DFT results

formula & symmetry & system & theory & remark & conduction band minimum below the vacuum level [eV] & experiment \\
\hline
monoclinic SnGeS2Se2 & Pm & sheet, 1 layer & PBE+D3(BJ) & doubtful & 5.35 & - \\
MnP2SnS6 & C2 & sheet, 2 layers & rev-vdW-DF2 & - & 4.61 & - \\
B1 NaBr & - & (110) facet, 10.6 Å film & PBE+D4 & - & 2.28 & NaBr (Fm-3m): electron affinity = 0.4 eV (experimental parameter quoted from the review by Poole et al.) \\
monoclinic BiSc3SeTe5 & Cm & sheet, 2 layers & LDA & doubtful & 4.46 & - \\